First-principles data

C4 Mo1 V3 in #74 was studied in HISS, where its computed bandgap energy equals 0.00 eV.

Within PBEsol, vacancy-ordered double perovskite Cs2PtCl6 in Fm-3m is found to have a computed bandgap energy of 1.96 eV. Measurements on Cs2PtCl6 (Fm-3m) find an optical gap of 2.16 eV (powder).

Bi1 P1 Sc2 in #194 was studied in optB88-vdW, where its computed bandgap energy equals 0.00 eV.

Cu2 Hg1 S4 Sn1 in #121 (-4.5% strain along the [100] axis, no transverse cell relaxation) was studied in r²SCAN (remark: doubtful: the gap is so narrow that the bands may be crossed or inverted), where its computed bandgap energy equals 0.08 eV. Experiment gives unstrained Cu2 Hg1 S4 Sn1 (I-42m) an optical gap of 0.9 eV (at an unstated temperature).

Within mBEEF, Ni3 Pb4 Pt2 in #156 (at p = 3 GPa) is found to have a computed bandgap energy of 0.00 eV.

Within HSE06, Cs2 F1 Ga1 H4 in #123 (lattice fixed to that of Cs$_{2}$AlH$_{4}$F) is found to have a computed bandgap energy of 1.99 eV.

Cd1 Pd6 Sb1 in #123 (lattice fixed to that of Pd$_{6}$InSb) was studied in PBEsol, where its computed bandgap energy equals 0.00 eV.

Within evGW0@r2SCAN, ordered Hf$_{0.8}$Zr$_{0.2}$S$_{2}$ in #12 (sheared by +3% between the [010] and [001] axes) is found to have a computed bandgap energy of 1.99 eV.

C2 Cl4 N3 P1 in #63 (+1% equibiaxial strain in (001)) was studied in rev-vdW-DF2, where its computed bandgap energy equals 3.59 eV.

Within vdW-DF-cx, As1 Ge1 H1 Na2 in #11 is found to have a computed bandgap energy of 0.57 eV.

Au1 Pt9 Sn2 in #123 (+2% equibiaxial strain in (001)) was studied in HSEsol, where its computed bandgap energy equals 0.00 eV.

Hf2 Nb1 Se3 Te3 in #156 (-1% equibiaxial strain in (0001)) was studied in LAK, where its computed bandgap energy equals 0.00 eV.

C1 Ti1 in #194 (at p = 6 GPa) was studied in WC, where its computed bandgap energy equals 0.00 eV.

Mn2N in P-31m was studied in PBEsol+DMFT, where its computed bandgap energy equals 0.00 eV.

ordered Au$_{2}$Zn$_{0.5}$Cd$_{0.5}$O$_{4}$ in #216 was studied in v2-sregTM (remark: doubtful: the cells may be in different spin or electronic states, so their differences needn't come from the stated change), where its computed bandgap energy equals 0.00 eV.

Within SCAN+rVV10, LaCuOS in P4/nmm (on the lattice of LaCuOSe) is found to have a computed bandgap energy of 1.86 eV. When unstrained LaCuOS (P4/nmm) is measured, the band gap is 3.1 eV.

Within LDA, Ag4 In1 Sb1 Sn2 in #139 is found to have a computed bandgap energy of 0.00 eV.

Cu1 Pb1 S3 Y1 in #11 was studied in LDA, where its computed bandgap energy equals 1.42 eV.

B1 Co3 Sm1 in #221 (lattice fixed to that of SmRh$_{3}$B) was studied in PBEsol+SOC, where its computed bandgap energy equals 0.00 eV.

Ag6 In1 Ni3 Sb1 in #8 (+1% [010] uniaxial strain) was studied in SOGGA, where its computed bandgap energy equals 0.00 eV.

Within HSE06, Pb1 Sr1 Te4 Zn2 in #10 (remark: doubtful: the gap is so narrow that the bands may be crossed or inverted) is found to have a computed bandgap energy of 0.13 eV.

Within r²SCAN, B1 Ge1 Mn1 in #11 is found to have a computed bandgap energy of 0.00 eV.

Within M06-2X, In2AlGa3Se6 in P1 (P1 order) is found to have a computed bandgap energy of 3.84 eV.

Within B1WC, Al3 As5 B2 in #119 is found to have a computed bandgap energy of 1.38 eV.